Calculated properties

| formula | symmetry | case | experiment | method | remark | V/N [Å^3/atom] |
|---|---|---|---|---|---|---|
| Fe₆Si | R-3m, #166 | at 5 GPa | - | MACE-MPA-0 (machine-learned potential) | - | 11.2 |
| Rb2AgCrI6 | P-3m1 | spins alternating (10-11) planes | - | PBEsol | - | 37.8 |
| CdBiAsO₅ | P-1, #2 | (001) in-plane biaxial strain of -3% | - | PBEsol | - | 13.9 |
| AgGa₂S₃I | Cm, #8 | - | - | PET-MAD-S 1.6 (machine-learned potential) | - | 24.7 |
| BTe | Fmm2, #42 | - | - | vdW-DF3-opt1 | - | 21.0 |
| TiCo₄Pt₃ | I4/mmm, #139 | at 9 GPa | - | r2SCAN | doubtful | 12.8 |
| MgPbSnTe₃ | P3m1, #156 | - | - | PBEsol | - | 30.2 |
| MgSnBi2 | P4/mmm | - | - | LDA | - | 26.6 |
| Bi2InO4F | C2/m | -0.8% biaxial strain in the (001) plane | - | MACE-MPA-0 (machine-learned potential) | - | 14.4 |
| C₂H₁₀N₂S₅ | P2₁2₁2, #18 | - | - | rVV10 | - | 13.4 |
| V₂Ru | I4/mmm, #139 | - | - | rMS-RPBEl | - | 13.3 |
| BaMgIn₃ | I-4m2, #119 | - | - | AM05 | - | 28.7 |
| MgHf₂Ni₉ | P4/mmm, #123 | (001) in-plane biaxial strain of +1.6% | - | PET-OMat-S (machine-learned potential) | - | 12.7 |
| Ta₈Sb | I4/mmm, #139 | - | - | MS-B86bl | - | 18.2 |
| Mn4Co8ZnIn3 | Pm-3m | +0.5% biaxial strain in the (110) plane | - | PBEsol | - | 12.4 |
| TiRh₆Al₅ | Cmmm, #65 | - | - | r2SCAN | - | 13.5 |
| Ba₄MgIn₃ | R-3m, #166 | - | - | HSE06 | - | 39.5 |
| Cs2CrBr6 | Fm-3m | +2% uniaxial strain along [110] | - | PBEsol | - | 32.3 |
| Si₂CGe | C2/m, #12 | - | - | PBEsol | doubtful: a label or description may not fit the structure that was computed | 16.4 |
| Li3NbO4 | I-42m | - | Li3NbO4 (C2/m): volume 9.48 Å³/atom (300 K, diffraction) | PBEsol | - | 11.3 |
| ZrTa₃Pt₂Ge₄ | P1, #1 | - | - | PET-OMAD-S (machine-learned potential) | - | 16.5 |
| Ta6FeP2 | P-62m | - | - | HSE12s+SOC | - | 15.5 |
| 6H-Ba₄Ta₂O₉ | P6₃/m, #176 | [1-100] axis strained uniaxially by +1.2% | unstrained Ba4Ta2O9 (P63/m): volume 17.83 Å³/atom (diffraction) | SevenNet-l3i5 (machine-learned potential) | - | 18.4 |
| Ta₃WTi₂C₆ | P-3m1, #164 | [11-20] axis strained uniaxially by +0.5% | - | r2SCAN | - | 10.7 |
| FePt3Ni2 | P1 | P1 order | - | PBEsol | - | 13.2 |
| Sr2Au6In | Fm-3m | at 0.5 GPa | - | r2SCAN-L | - | 24.3 |
| alpha-PbO₂ | - | at 2 GPa | PbO2 (Pbcn) at ambient pressure: volume 13.49 Å³/atom (diffraction) | PBEsol | - | 13.5 |
| PdPt₄Ni₃ | I4/mmm, #139 | - | - | r2SCAN+rVV10 | - | 13.5 |
| IrAl₂ | Fm-3m, #225 | - | - | LDA | - | 16.3 |
| FeIrPt6 | I4/mmm | +2% biaxial strain in the (001) plane | - | PBEsol | - | 14.8 |
| Ti₂Cl₃Br₃ | Amm2, #38 | (010) in-plane biaxial strain of +1.5% | - | rev-vdW-DF2 | - | 26.4 |
| Ce₂PdIn₈ | P4/mmm, #123 | - | - | PBEsol | - | 23.7 |